Computed values

Ni5Al (P-62m), (10-10) surface, 11.2 Å film by HSE06 -> computed bandgap 0.00 eV
BaMnAlIn2 (P4/mmm) by PBEsol -> θ_D from the mean sound velocity 284.0 K
Ta2VO6 (P42/mnm), Si substituting for O (site 1 of 2), 1 in 24 by PBEsol (remark: not the ground state; doubtful: the moment doesn't fit the electron count, so bands are partly filled on this k-mesh) -> net spin magnetization integrated over the cell 9.605 Bohr magnetons, maximum spin magnetic moment on a single atom 1.976 Bohr magnetons
Nb4AlC3 MAX phase by optB88-vdW -> density of states within about 0.4 eV of the Fermi energy 0.319 states/eV per atom
TaNi (P4/nmm) by r2SCAN+SOC -> density of states within about 0.4 eV of the Fermi energy 0.513 states/eV per atom
rhombohedral SrRhZnIn (R3m), neutral In-on-Zn antisite, 32-atom cell by PBEsol (remark: doubtful: the average over energy may be far from the value at the Fermi level itself, and can even change the other way) -> density of states within about 0.4 eV of the Fermi energy 0.560 states/eV per atom
trigonal Pt2Al3 (P-3m1), neutral Pt-on-Al antisite (11-fold site), 45-atom cell by HSE06 -> density of states within about 0.4 eV of the Fermi energy 0.180 states/eV per atom
CdI2-type hafnium(IV) selenide, Mn-on-Hf substitution, 1 in 9 by LDA -> computed highest occupied to lowest unoccupied eigenvalue gap 0.184 eV
PtPd6Ag (Fm-3m), Cd substituting for Pd, 1 in 24 by vdW-DF-C09 (remark: doubtful: it includes the strain energy of another functional's geometry) -> ΔE_sub -1.15 eV
tetragonal ordered ZnSn0.5Ge0.5P2 (I-4) by PBEsol -> average volume per atom 21.0 A^3/atom
monoclinic Cd6S5Te (C2) by WC -> electron band mass 0.10 m_e
Ta4AlSi (P4/mcc), neutral B interstitial, 24-atom cell by r2SCAN -> density of states within about 0.4 eV of the Fermi energy 0.518 states/eV per atom
rhombohedral lutetium sesquioxide (Lu2O3) (R-3c) by r2SCAN+D3(BJ) -> formation energy per atom -3.87 eV atom⁻¹; vs observed: Lu2O3 (cubic, Ia-3): formation enthalpy -1878.2 kJ/mol (298 K)
(001) monoclinic Nb2V2C3 surface (C2/m), 5.0 Å film by PBEsol -> γ_surf 2.55 J/m^2
hexagonal molybdenum mononitride (MoN) (P63/mmc), Cl-on-N substitution, 6.25% Cl by OFR2 -> density of states within about 0.4 eV of the Fermi energy 0.485 states/eV per atom
tetragonal digallium pentatelluride (Ga2Te5) (I4/m) by r2SCAN -> computed largest energy gap near the Fermi level 1.281 eV, computed highest occupied to lowest unoccupied eigenvalue gap 1.281 eV; vs observed: Ga2Te5 (I4/m): smallest direct gap 1.36 eV (film, optical absorption corrected for scattering)
triclinic ordered W0.5Mo0.5S0.25Te1.75 (P1), neutral Mo self-interstitial, 24-atom cell by r2SCAN+rVV10 (remark: doubtful: the result may have an error that comes from the set-up or the analysis) -> maximum host-atom displacement 2.002 Å
orthorhombic FeCo5Ni12 (Cmmm) by r2SCAN -> density of states within about 0.4 eV of the Fermi energy 0.873 states/eV per atom, spin polarisation in the vicinity of the Fermi level -69.70 %, maximum spin magnetic moment on a single atom 3.069 Bohr magnetons
orthorhombic Sc2Pt4AlSi (Amm2), Ag-on-Pt substitution (next to 2 Al, 4 Pt, 4 Sc and 1 Si), 1 in 24 by PBEsol -> ΔE_sub 1.49 eV
monoclinic ordered MoSe0.5S1.5 (Pm), two-dimensional crystal, 2 layers by HSE06+D3 -> mean nearest-neighbor separation 2.401 Å, thickness t measured between outermost atomic centres 9.614 Å, average layer spacing d_avg 6.365 Å
monoclinic Pb2GeTe2Se (C2/c) by PET-OMAD-S (machine-learned potential) -> average volume per atom 29.1 A^3/atom
(11-20) trigonal RaCd2P2 surface (P-3m1), 4.4 Å film by BEEF-vdW -> VBM depth below vacuum 4.06 eV
zinc-blende Si0.5Ge0.5 by WC -> computed bandgap 0.47 eV; vs observed: Si0.5Ge0.5 (alloy, amorphous): optical gap 1.43 eV (film, hydrogenated a-Si,Ge:H, about 50 at.% Ge, magnetron sputtered, Tauc plot)
trigonal HfZrCN (P3m1) by PBEsol -> K_0 249 GPa